When Al20V2La in Fd-3m is calculated with B3LYP, the E_form is -0.3 eV per atom.

We ran vdW-DF3-opt2 on Heusler AlVMn2 and found that its E_form is -0.3 eV per atom.

We ran revPBE+D3 on wurtzite GaN in P63mc and found that its ε(0) is 10. In the lab, GaN (P63mc) shows a static permittivity of 9 (hexagonal, 298 K).

We ran DFT-LDA on Fe2BaSe3 in Pnma and found that its E_form is -0.8 eV per atom.

When B6P (boron subphosphide) in R-3m is calculated with BLYP, the cell volume per atom is 9 Å3/atom.

When rutile chromium(IV) oxide in P4_2/mnm is calculated with HSE06 hybrid DFT, the Cr spin moment is 1.81 μ_B.

When hexagonal close-packed zinc metal is calculated with optB86b-vdW (remark: the same as without the splitting, since it has no polar mode), the maximum phonon frequency at Γ with the non-analytical term correction is 132 1/cm.

When OsCa3LiO6 in R-3c is calculated with r2SCAN+D3 (remark: in its own antiferromagnetic order), the net spin moment is 0.0 μB per atom.

When Ag3Ba4Ge20 in Pm-3n is calculated with LAK, the cell volume per atom is 25 Å3/atom. In experiments on it, the volume is 23.59 Å³/atom (diffraction).

When CsSbS2 in P21/c is calculated with revPBE, the E_form is -0.7 eV per atom.

We ran r2SCAN meta-GGA on gurimite (barium orthovanadate) (remark: the highest polar mode's) and found that its TO(Γ) frequency is 872 1/cm.

When B3 aluminum monophosphide is calculated with DFT (PBE) (remark: of the electrons alone, at long wavelengths), the real part of the refractive index is 2.85 and the birefringence δ is 0.000. As measured, it has a refractive index of 3 (zincblende, 298 K).

We ran RPBE on CrLiGe2O6 in P2_1/c and found that its bulk elastic modulus is 87 GPa.

When PrScO3 in Pnma is calculated with BEEF-vdW, the E_form is -3.5 eV per atom.

We ran B3LYP on TiLi2GeO5 in P4/nmm and found that its computed bandgap energy is 5.8 eV.

We ran mTASK on orthorhombic tritantalum pentanitride (at the r2SCAN geometry) and found that its computed Eg (direct) is 2.20 eV.

We ran r2SCAN+D3 on Heusler SnMnNi2 in Fm-3m and found that its Ni spin moment is 0.29 μ_B and its Mn spin moment is 3.81 μ_B.

When CrB-type scandium monosilicide is calculated with revTPSS, the a-axis lattice constant is 3.961 Å, the lattice parameter b is 9.853 Å and the c-axis lattice parameter is 3.647 Å. In the lab, it shows a = 3.988, b = 9.882, c = 3.659 Å (powder, experimental cell quoted from ICSD 42946, on the paper's own axes).

When fluorite-type strontium difluoride is calculated with r2SCAN meta-GGA (remark: without LO-TO splitting), the ω_max(Γ) is 288 1/cm. Experiment gives it a highest zone-centre phonon of 383 cm⁻¹ (fluorite, 300 K).

When WB4 (tungsten tetraboride) in P6_3/mmc is calculated with HSE06 hybrid DFT, the elastic stiffness coefficient c33 is 1053 GPa, the elastic stiffness coefficient c44 is 182 GPa and the elastic stiffness coefficient c66 is 236 GPa.

We ran r2SCAN+D3 on Tl6SI4 in P4/mnc and found that its a-axis lattice constant is 9.185 Å and its c-axis lattice parameter is 9.682 Å. In the lab, Tl6SI4 (P4/mnc) shows a = 9.176, c = 9.588 Å (293 K, diffraction).

We ran vdW-DF2 on monoclinic lanthanum dititanate and found that its cell volume per atom is 14 Å3/atom. When it is measured, the volume is 12.65 Å³/atom (diffraction).

When zircon-type LuPO4 in I41/amd is calculated with AM05, the isotropic shear modulus is 70.2 GPa, the E (polycrystalline average) is 182 GPa, the isotropic Poisson ratio ν is 0.295, the elastic stiffness coefficient c11 is 273 GPa, the elastic stiffness coefficient c12 is 28.9 GPa and the elastic stiffness coefficient c13 is 100 GPa. Measurements on LuPO4 (I41/amd) find a shear modulus of 73.3 GPa (Hill average of elastic constants measured by Brillouin scattering), a Young's modulus of 192.1 GPa (Hill average of elastic constants measured by Brillouin scattering), a Poisson's ratio of 0.31 (Hill average of elastic constants measured by Brillouin scattering), a C11 of 320 GPa (Brillouin scattering), a C12 of 36 GPa (Brillouin scattering) and a C13 of 115 GPa (Brillouin scattering).

We ran PBE+D3 on Eu2O2(SO4) in C2/c and found that its net spin moment is 1.3 μB per atom.

When dysprosium ferrite orthoferrite is calculated with HSEsol (remark: in its own antiferromagnetic order; 4f moments left out), the net spin moment is 0.0 μB per atom.

When LuLa3Se6 in Pnnm (geometry: r2SCAN-rVV10) is calculated with r2SCAN0, the computed Eg (direct) is 1.90 eV. In experiments on it, the band gap is 1.26 eV (powder, diffuse reflectance).

When zinc-blende magnesium monosulfide is calculated with HSEsol, the computed Eg (direct) is 4.45 eV.

When Mn3Al2Si3O12 in Ia-3d is calculated with revPBE+D3 (remark: D3 may have made this false), the elastic stiffness coefficient c33 is 285 GPa, the elastic stiffness coefficient c44 is 83.7 GPa and the elastic stiffness coefficient c66 is 83.7 GPa. As measured, it has a C44 of 95.2 GPa (spessartite, garnet, single crystal, 298 K, 95 mol% spessartite).

When manganosite (manganous oxide) is calculated with BEEF-vdW (remark: in its own antiferromagnetic order), the net spin moment is 0.0 μB per atom.

When Ga4Pb4GeS12 in P-42_1c (at the r2SCAN geometry) is calculated with HLE17, the computed Eg (direct) is 3.00 eV. Experimentally, it has a band gap of 2.35 eV (optical spectrum).

We ran optB86b-vdW on tetragonal palladium monosulfide and found that its E_form is -0.4 eV per atom. In experiments on it, the formation enthalpy is -75 kJ/mol, or -0.389 eV/atom.

We ran optB88-vdW on CsCl-type ZnTm and found that its cell volume per atom is 21 Å3/atom. When it is measured, the volume is 21.70 Å³/atom (diffraction).